First-principles data

When P-site Ge (Ge<sub>P</sub>) (site 3 of 3) in In<sub>3</sub>Al<sub>4</sub>P<sub>3</sub>As<sub>4</sub> (R3m) (1 in 12) is calculated with r²SCAN+D3(BJ) (remark: doubtful), the substitution energy is 1.8 eV.
When Ba<sub>3</sub>Ca (P6<sub>3</sub>/mmc) is calculated with DFT (PBE), the density of states within about 0.4 eV of the Fermi level is 1.745 states/eV per atom.
When hexagonal copper monosulfide is calculated with DFT-LDA, the density of states within about 0.4 eV of the Fermi level is 0.334 states/eV per atom.
We ran DFT (PBEsol) on Fe<sub>3</sub>Sn (Fm-3m) and found that its volume is 13 Å³ per atom. Measurements on Fe3Sn (P63/mmc) find a volume of 13.98 Å³/atom (diffraction).
When In4Al2B2SbAs7 (Amm2) is calculated with DFT (PBEsol), the energy of mixing from In2AlBSb4 and In2AlBAs4 in the Pmm2 structure is -8.111 meV/atom.
We ran r²SCAN+D3(BJ) on Pt<sub>2</sub>TeS<sub>3</sub> (P-3m1) (remark: doubtful: the cell and its end members may not have kept one structure) and found that its energy of mixing from PtS2 and PtTe2 in the P-3m1 structure is 32.20 meV/atom.
When a NaY<sub>2</sub>ScS<sub>4</sub>(010) slab (C2/m) (3.9 Å film) is calculated with PET-MAD-S 1.6 (machine-learned potential), the surface energy is 0.9 J/m².
We ran optB88-vdW on a HfMoAs<sub>4</sub>(010) slab (Cm) (10.1 Å film) and found that its work function is 4.6 eV.
When Fe<sub>4</sub>Co<sub>3</sub>Ni (P4/mmm) is calculated with SevenNet-l3i5 (machine-learned potential) (remark: doubtful: it relaxed to a cell whose proportions differ from the given one's by over 8%), the bulk modulus is 184 GPa.
When Al<sub>2</sub>Se<sub>3</sub> (aluminium selenide) (Cc) is calculated with r2SCAN meta-GGA, the lattice constant a is 11.81 Å, the lattice constant b is 6.773 Å and the lattice constant c is 7.388 Å.
When the (11-20) surface of ScInO3 (R3c) (10.8 Å film) is calculated with DFT-LDA, the electron affinity is 4.9 eV.
When Cl-site Te (Te<sub>Cl</sub>) in Li<sub>2</sub>ZnCl<sub>4</sub> (dilithium tetrachlorozincate) (I4<sub>1</sub>/amd) (1 in 16) is calculated with mBJ (remark: doubtful), the net spin moment of the cell is 1 μB and the largest spin moment on one atom is 0.501 μB.
We ran PET-OMat-S+D3(BJ) (machine-learned potential) on a neutral In-on-Y antisite defect (In<sub>Y</sub>) in YSc<sub>2</sub>InN<sub>4</sub> (R3m) (32-atom cell, from the pure elements) and found that its formation energy is 3.9 eV.
When C15b CaMgNi<sub>4</sub> is calculated with DFT-LDA, the density of states within about 0.4 eV of the Fermi level is 0.909 states/eV per atom.
We ran MACE-MPA-0+D3(BJ) (machine-learned potential) on a two-dimensional structure of Zr<sub>2</sub>SSe<sub>3</sub> (Cm) (1 layer) and found that its cleavage energy is 0.4 J/m².
We ran DFT (PBE) on a neutral H interstitial in HfTiN2 (P4/mmm) (32-atom cell) and found that its density of states within about 0.4 eV of the Fermi level is 0.402 states/eV per atom.